{"compound": "(100) orthorhombic Ti3Bi6O14Te surface", "space_group": "Pnc2", "method": "r²SCAN", "surface energy [J/m2]": 0.4}
{"compound": "(101) orthorhombic Bi2Ba4S surface", "space_group": "Pbam", "method": "r2SCAN+rVV10", "surface energy [J/m2]": 0.5}
{"compound": "Sn2As5", "space_group": "P-1", "method": "r²SCAN", "shear modulus μ [GPa]": 20, "E [GPa]": 50}
{"compound": "tetragonal Ga2CoMg", "space_group": "I4/mmm", "method": "r²SCAN", "V/N [Å^3/atom]": 14}
{"compound": "tetragonal ZnK8Te2Se4", "space_group": "I-4", "method": "HSE06+D3", "theoretical direct band gap [eV]": 0.99, "theoretical energy gap including spin-orbit interaction [eV]": 0.77, "ρ [g/cc]": 3.59, "E_compound − E_competing phases [meV atom⁻¹]": 78}
{"compound": "(02-21) rhombohedral AlIrSi6 surface", "space_group": "R-3", "method": "r²SCAN", "work function φ [eV]": 4.5}
{"compound": "rhombohedral V2Zn3O8", "space_group": "R-3m", "measured": "V2Zn3O8 (Cmce): band gap 2.96 eV (powder, UV-vis absorption edge with integrating sphere); V2Zn3O8 (Cmce): density 5000 kg/m³", "method": "HSE06", "theoretical direct band gap [eV]": 4.64, "ρ [g/cc]": 4.88, "E_compound − E_competing phases [meV atom⁻¹]": 50}
{"compound": "TaV3O6", "space_group": "R3", "method": "r2SCAN+U+rVV10", "maximum local magnetic moment [Bohr magnetons]": 2.05, "μ_0M_s [T]": 0.22, "energetic preference for ferromagnetism over the lowest-lying alternative ordering [meV per magnetic atom]": -113}
{"compound": "monoclinic Te8S", "space_group": "C2", "system": "temperature: 900, bands: hse06, carriers: electrons, doping: 19", "method": "strained cells' stresses (r2SCAN+rVV10)", "longitudinal elastic constant cl (input to AMSET) [GPa]": 42}
{"compound": "(010) orthorhombic TaCsB2O6 surface", "space_group": "Pmn21", "method": "r²SCAN", "surface energy [J/m2]": 0.5}
{"compound": "YTaRu4Sn2", "space_group": "P4/mmm", "system": "temperature: 300", "method": "Boltzmann equation in PET-MAD, on a structure that the potential relaxed and DFT didn't", "MLIP-predicted mean relative line width of the phonon modes at 300 K from the Peierls-Boltzmann equation [%]": 0.35, "coherence (tunnelling) conductivity normalised to total κL at 300 K (BTE, MLIP force constants) [%]": 1.13, "relative contribution of four-phonon processes to the scattering of heat-carrying modes at 300 K, from the Boltzmann transport equation with a machine-learned potential [%]": 5.5, "phonon mean-free-path at a normalised accumulated thermal conductivity of 0.5 at 300 K (Peierls–Boltzmann equation, ML interatomic potential) [nm]": 27.0}
{"compound": "rhombohedral ZnIr3Gd2", "space_group": "R-3m", "method": "Meep, on r2SCAN", "wire grid polarizer contrast ratio at 248 nm [dB]": 25.3, "WGP transmission T (λ = 248 nm) [%]": 46}
{"compound": "(213) tetragonal RhFe3 surface", "space_group": "I4/mmm", "method": "r²SCAN", "surface energy [J/m2]": 2.5}
{"compound": "rhombohedral Sn2CdSrO6", "space_group": "R-3", "method": "HSE06", "theoretical band gap [eV]": 3.3}
{"compound": "(101) tetragonal ZnCN2 surface", "space_group": "P42/mmc", "method": "r2SCAN+rVV10", "surface energy [J/m2]": 0.7}
{"compound": "orthorhombic AlBe3PSe3", "space_group": "Pmn21", "method": "HSE06", "V/N [Å^3/atom]": 18}
{"compound": "rhombohedral Al3Li4Te6I", "space_group": "R3", "method": "r²SCAN", "shear modulus μ [GPa]": 13, "E [GPa]": 34}
{"compound": "orthorhombic Sn2HfZn2O8", "space_group": "Pnnm", "system": "temperature: 300", "method": "Boltzmann equation in PET-MAD, on a structure that the potential relaxed and DFT didn't", "isotropic average of the lattice thermal conductivity κl at 300 K from MLP-based BTE calculations [W m-1 K-1]": 12.59, "orientation-averaged phonon thermal conductivity at 300 K excluding phonon-isotope scattering (BTE with MLIP force constants) [W m-1 K-1]": 12.99, "MLIP-predicted mean relative line width of the phonon modes at 300 K from the Peierls-Boltzmann equation [%]": 1.20, "coherence (tunnelling) conductivity normalised to total κL at 300 K (BTE, MLIP force constants) [%]": 3.25, "relative contribution of four-phonon processes to the scattering of heat-carrying modes at 300 K, from the Boltzmann transport equation with a machine-learned potential [%]": 4.5, "phonon mean-free-path at a normalised accumulated thermal conductivity of 0.5 at 300 K (Peierls–Boltzmann equation, ML interatomic potential) [nm]": 70.0}
{"compound": "Y3CO", "space_group": "C2/m", "method": "r²SCAN", "bulk modulus K [GPa]": 96}
{"compound": "orthorhombic Al4RuMo2B2", "space_group": "Pmmn", "method": "a learned potential, quasi-harmonic to first order, on a structure that the potential relaxed and DFT didn't", "αL (directional avg., 300 K, ML potential) [10⁻⁶/K]": 7.4, "mean linear thermal expansion coefficient from 300 to 1000 K predicted by a machine-learning potential [10⁻⁶/K]": 8.6, "MLIP-predicted mode-averaged Gruneisen parameter at T = 300 K": 1.64, "αV KT (300 K, ML potential) [MPa/K]": 4.41, "MLIP-predicted coefficient of thermal expansion αa at 300 K [10⁻⁶/K]": 5.6, "coefficient of thermal expansion in the b direction at 300 K calculated with a machine learning interatomic potential [10⁻⁶/K]": 7.4}
{"compound": "2H-TaSe2", "space_group": "P63/mmc", "measured": "density 8.66 g/cm³ (2H)", "method": "optB86b-vdW", "ρ [g/cc]": 8.43, "E_compound − E_competing phases [meV atom⁻¹]": 5, "electronic density of states at the Fermi level N(EF) [per eV per atom]": 0.93}
{"compound": "ZnIn5O8", "space_group": "F-43m", "method": "r2SCAN+rVV10", "width of the transparency window above the lowest plasmon [eV]": 2.84, "hyperbolic bandwidth [eV]": 0.00, "chroma C*": 19, "L* colour parameter": 18, "a* (CIE 1976 L*a*b*)": -2, "b* (yellowness/blueness)": -19}
{"compound": "orthorhombic LuCaB3O7", "space_group": "Cmm2", "method": "r²SCAN", "V/N [Å^3/atom]": 9}
{"compound": "Zn2Sc3SbS8", "space_group": "R-3m", "method": "HSE06", "theoretical band gap [eV]": 0.7}